Computed values

Within DFT (PBE), CeNi2Pt3 in P6/mmm is found to have a net magnetic moment of 0.0 μB per atom.
AlMn2Pd4Sb in P4/mmm was studied in r2SCAN meta-GGA, where its bulk modulus equals 136 GPa.
Within r2SCAN meta-GGA, Hf5Ga3 in P63/mcm (no spin) is found to have a formation energy of -0.5 eV per atom. Experiment gives Hf5Ga3 (P63/mcm) a formation enthalpy of -0.4705 eV/atom (298 K, direct synthesis calorimetry).
Within DFT (PBE), PrSiB3 in Cmmm (remark: 4f moments left out) is found to have a net magnetic moment of 0.0 μB per atom.
Within r2SCAN+rVV10, Ac2PbSb4 in P-4m2 is found to have a net magnetic moment of 0.0 μB per atom.
Within r2SCAN meta-GGA, La2NiAs2 in P63/mmc is found to have a shear modulus of 45 GPa and a Young's modulus of 114 GPa.
Rb5K4I9 in P4/m was studied in r2SCAN+rVV10, where its net magnetic moment equals 0.0 μB per atom.
Within r2SCAN+rVV10, ClN9O31Zn5 in P1 is found to have a bulk modulus of 14 GPa.